M05 run on ceria (cerium(IV) oxide), under uniaxial strain of +1.5% in the [001] direction, other dimensions fixed finished: calculated band gap = 4.4 eV; vs measured: unstrained CeO2 (fluorite, Fm-3m): band gap 3.23 eV (diffuse reflectance)
r2SCAN+D3(BJ) run on rhombohedral GeBiTe3 in R-3, rhombohedral, uniaxial [1-100] strain of +1.5% finished: lowest optical phonon at the zone centre (negative if imaginary) = 30.39 cm⁻¹
rVV10 run on monoclinic TaGaSeCl4 in C2, monoclinic, under uniaxial strain of -3% in the [100] direction, other dimensions fixed finished: energy relative to the unstrained cell = 3.088 meV/atom, uniaxial stress, positive in tension = -1.306 GPa
PET-OMAD-S (machine-learned potential) run on tetragonal Mg2CdZnTe4 in I-4, tetragonal finished: formation energy = -0.6 eV per atom
PBEsol+D3 run on monoclinic Ba2MgAl2As4 in C2/m, monoclinic finished: calculated smallest direct gap = 0.556 eV
PBEsol run on chalcopyrite AuInTe2 finished: volume = 33 Å³ per atom
LDA run on orthorhombic Cs2PbClI3Br2 in Fmm2, orthorhombic (remark: doubtful: the cell and its end members may not have kept one structure) finished: energy of mixing from Cs2PbClBr5 and Cs2PbClI5 in the I4mm structure = 3.662 meV/atom
PET-OMAD-S (machine-learned potential) run on A15 Nb3Te (remark: without LO-TO splitting) finished: highest zone-center phonon = 246 cm⁻¹